Calculated properties

Calculations on C6H18AlCl3N2 (Pnma, No. 62) with r2SCAN+D3(BJ) yield a volume of 9.8 Å³ per atom. When it is measured, the volume is 10.38 Å³/atom (203 K, diffraction).
With LDA, we obtain for Zn6SSeTe4 (Cm, No. 8) a volume of 25.5 Å³ per atom.
With PET-OMAD-S (machine-learned potential), we obtain for LaSc6AlN8 (C2/m) a volume of 11.7 Å³ per atom.
Calculations on Ga2Li2YCa (P-3m1, No. 164) with PBEsol yield a volume of 21.8 Å³ per atom.
Calculations on Rb4K8SbAsBi2 (Imm2, No. 44) (at p = 4 GPa) with PBEsol yield a volume of 34.5 Å³ per atom.
Calculations on Cu2B2SSe3 (P1, No. 1) (C2 ordering, 50% unlike pairs) with HSE06 yield a volume of 16.2 Å³ per atom.
Calculations on cubic double perovskite WMgBa2O6 with HSE06 yield a volume of 13.3 Å³ per atom. Experiment gives WMgBa2O6 (Fm-3m) a volume of 13.35 Å³/atom (diffraction).
Calculations on Y6Si2PTe3 (C2/m) (+1% biaxial strain in the (001) plane) with PBEsol yield a volume of 26.1 Å³ per atom.
With MACE-MPA-0 (machine-learned potential), we obtain for Ni4TiHf2Ge4 (Immm, No. 71) (+1.6% uniaxial strain parallel to [010]) a volume of 14.8 Å³ per atom.
Calculations on Y2Cu4As5 (I4/mmm) with r2SCAN yield a volume of 17.8 Å³ per atom.
Calculations on Ge2O3 (R-3, No. 148) with rev-vdW-DF2 yield a volume of 13.7 Å³ per atom.
Calculations on MoSr3O6 (P21/c, No. 14) (-2% (100) biaxial strain) with CHGNet 0.3.0 (machine-learned potential) yield a volume of 15.1 Å³ per atom.
With GFN1-xTB (tight binding), we obtain for SiGe (P-6m2, No. 187) (-1.5% (10-10) biaxial strain) a volume of 22.7 Å³ per atom.
Calculations on In2TeS (Ima2) (+1.2% biaxial strain in the (001) plane) with PET-OMat-S (machine-learned potential) yield a volume of 31.2 Å³ per atom.
Calculations on Pd7Ta (I4/mmm, No. 139) (+3% (110) biaxial strain) with EAM (force field) yield a volume of 15.6 Å³ per atom.
With r2SCAN, we obtain for Ti4O5 (I4/m) (+3% uniaxial strain along [001]) a volume of 10.2 Å³ per atom.
With PBEsol, we obtain for MgTiAg4 (Cmmm) (+0.75% uniaxial strain along [100]) a volume of 16.8 Å³ per atom.
With r2SCAN, we obtain for PdBaS2 (Cmcm, No. 63) (-2% (001) biaxial strain) a volume of 25.1 Å³ per atom.
With SevenNet-l3i5+D3(BJ) (machine-learned potential), we obtain for SeO3 (P-421c, No. 114) (at p = 4 GPa) a volume of 12.9 Å³ per atom. Experimentally, SeO3 (P-421c) at ambient pressure has a volume of 15.32 Å³/atom (diffraction).
With MS-PBEl, we obtain for WGe2 (P6222, No. 180) a volume of 15.0 Å³ per atom.
With PET-MAD-S 1.6 (machine-learned potential), we obtain for CaLaGeSn (Amm2) a volume of 28.7 Å³ per atom.
Calculations on C2H4N2Se2 (P21/c, No. 14) (at p = 2 GPa) with HSE06+D3 yield a volume of 12.1 Å³ per atom.
Calculations on rhombohedral BiFeO3 (R3c) (+2% biaxial strain in the (11-20) plane) with HSE06 yield a volume of 12.9 Å³ per atom. Experiment gives unstrained BiFeO3 (R3c) a volume of 12.36 Å³/atom (296 K, diffraction).
Calculations on CuScO3 (Pbcm, No. 57) with PBEsol yield a volume of 10.5 Å³ per atom.
With HSE06, we obtain for Fe3IrSi4 (R3) (remark: doubtful) a volume of 12.0 Å³ per atom.
With PBEsol, we obtain for RbKZnSe (F-43m) a volume of 31.4 Å³ per atom.
With HSE06, we obtain for Cd5SrSe6 (C2/m, No. 12) a volume of 24.3 Å³ per atom.
Calculations on kesterite SnHgCu2Se4 with PBEsol yield a volume of 24.3 Å³ per atom. In experiments on SnHgCu2Se4 (I-42m), the volume is 24.25 Å³/atom (diffraction).
With r2SCAN, we obtain for BAl3N2As2 (Cmm2, No. 35) a volume of 13.7 Å³ per atom.
Calculations on Cu3Bi (P63/mmc) with SG4 yield a volume of 15.6 Å³ per atom.
Calculations on HgNaSe (C2/m, No. 12) (-1% uniaxial strain parallel to [001]) with PBEsol yield a volume of 27.3 Å³ per atom.
Calculations on Te2Se (P63mc) with MACE-MPA-0+D3(BJ) (machine-learned potential) (remark: doubtful: it relaxed to a cell whose proportions differ from the given one's by over 8%) yield a volume of 28.6 Å³ per atom.